crystal & space group & system & theory & remark & result & experiment \\
\hline
ZrWN2 & P-6m2 & Ti substituting for Zr, 1 in 8 & PBEsol & - & electronic density of states near the Fermi level (within about 0.4 eV) 0.387 states/eV per atom & - \\
ScAlGe & Cmcm, #63 & (100)-oriented surface, t$_{film}$ = 5.9 Å & HSE06 & - & computed band gap 0.00 eV & - \\
tin dioxide & P4$_2$/nmc, #137 & - & r2SCAN & - & mean atomic volume 11.4 Å³ per atom & SnO2 (P42/mnm): volume = 11.91 Å³/atom (diffraction) \\
InGa$_3$Al$_2$P$_6$ & C2, #5 & - & PBEsol & - & computed band gap 1.46 eV & - \\
Cs2TeCl4Br2 & I4/mmm & neutral Cl vacancy, 36-atom cell & PBEsol & - & net μ$_{spin}$ per cell 1 μ_B; max. atomic spin moment m$_s$ 0.332 μ_B & - \\
CdGa$_2$GeO$_6$ & C2/c, #15 & - & PBEsol & without LO-TO splitting & ω$_{max}$(Γ) 793 1/cm & - \\
NiAu$_2$Sb$_6$ & P-31m, #162 & (11-20)-oriented surface, t$_{film}$ = 10.2 Å & r2SCAN & - & surface energy γ 0.58 J/m² & - \\
Zr3InB & Pm-3m & neutral Zr vacancy, 35-atom cell & HSE06 & - & electronic density of states near the Fermi level (within about 0.4 eV) 0.428 states/eV per atom & - \\
D03 Fe$_3$Ge & - & $\mathrm{Cr_{Ge}}$ center, 1 in every 8 substituted & PBEsol & doubtful & ΔE$_{sub}$ 0.80 eV & - \\
HfCoSi & P4/nmm, #129 & (100)-oriented surface, t$_{film}$ = 5.5 Å & PBEsol & - & surface energy γ 2.73 J/m² & - \\
scandium dioxide & C2/m, #12 & $\mathrm{As_{O}}$ center (next to 4 Sc), 1 in every 16 substituted & r2SCAN+D3(BJ)-ATM & - & net μ$_{spin}$ per cell 1 μ_B; max. atomic spin moment m$_s$ 0.173 μ_B & - \\
Hf$_3$B$_2$Bi & P6$_3$/mmc, #194 & $\mathrm{V_{B}}^{×}$ center, 36-atom simulation cell & r2SCAN & - & average nearest-neighbor outward relaxation at the defect site 0.071 Å; maximum displacement of a host atom from its unrelaxed position 0.079 Å & - \\
TaRh & Pmma, #51 & (001)-oriented surface, t$_{film}$ = 14.3 Å & PBEsol & - & surface energy γ 2.67 J/m² & - \\
Zr$_2$Se & P6$_3$/mmc, #194 & (11-20)-oriented surface, t$_{film}$ = 6.9 Å & HISS & doubtful: it includes the strain energy of another functional's geometry & surface energy γ 1.75 J/m² & - \\
ZrVTe$_4$ & - & two-dimensional crystal & PBEsol & - & electronic density of states near the Fermi level (within about 0.4 eV) 0.650 states/eV per atom; spin polarization near the Fermi level 40.12 %; max. atomic spin moment m$_s$ 1.394 μ_B & - \\
Sc$_3$Ga & P6$_3$/mmc, #194 & (10-10)-oriented surface, t$_{film}$ = 10.7 Å & HSE06 & - & computed band gap 0.00 eV & - \\
W$_3$Mo$_5$ & P4mm, #99 & $\mathrm{H_{i}}^{×}$ center, supercell of 32 atoms, under tungsten-rich conditions & PBEsol & - & defect formation energy 0.53 eV & - \\
In$_2$Ga$_2$AsSb$_3$ & Pm, #6 & $\mathrm{As_{i}}^{×}$ center, 32-site supercell, all Δμ = 0 relative to the elemental phases & r2SCAN+rVV10 & doubtful: it includes the strain energy of another functional's geometry & defect formation energy 1.32 eV & - \\
Sr$_3$Ir$_4$Sn$_4$ & I-42m, #121 & $\mathrm{H_{i}}^{×}$ center, 33-site supercell, all Δμ = 0 relative to the elemental phases & HSE06 & doubtful: it includes the strain energy of another functional's geometry & defect formation energy -0.24 eV & - \\
KRbCd2F6 & Fm-3m & - & HSE06@PBE & - & computed band gap 5.03 eV & - \\
wurtzite MgTe & P63mc & Be substituting for Mg, 4.17% Be & DD-RSH-CAM & doubtful: differences from other cells or methods may come from unequal k-meshes, smearings or other settings & computed largest eigenvalue gap in the neighborhood of the Fermi level 3.684 eV; computed energy gap between occupied and unoccupied states 3.684 eV & undoped MgTe (β, wurtzite, P63mc): band gap = 3.49 eV (direct) \\
Ta3WMo & C2/m & (001) surface, 11.1 Å film & r2SCAN & - & work function Φ 4.07 eV & - \\
Mg$_5$Ag$_4$Cu & P4/mmm, #123 & (110)-oriented surface, t$_{film}$ = 9.1 Å & HSE06 & - & computed band gap 0.00 eV & - \\
HfSnO$_4$ & Cmmm, #65 & $\mathrm{Bi_{Sn}}$ center, 1 in every 8 substituted & DD-RSH-CAM & - & computed energy gap between occupied and unoccupied states 1.862 eV; net μ$_{spin}$ per cell 1 μ_B; max. atomic spin moment m$_s$ 0.185 μ_B & - \\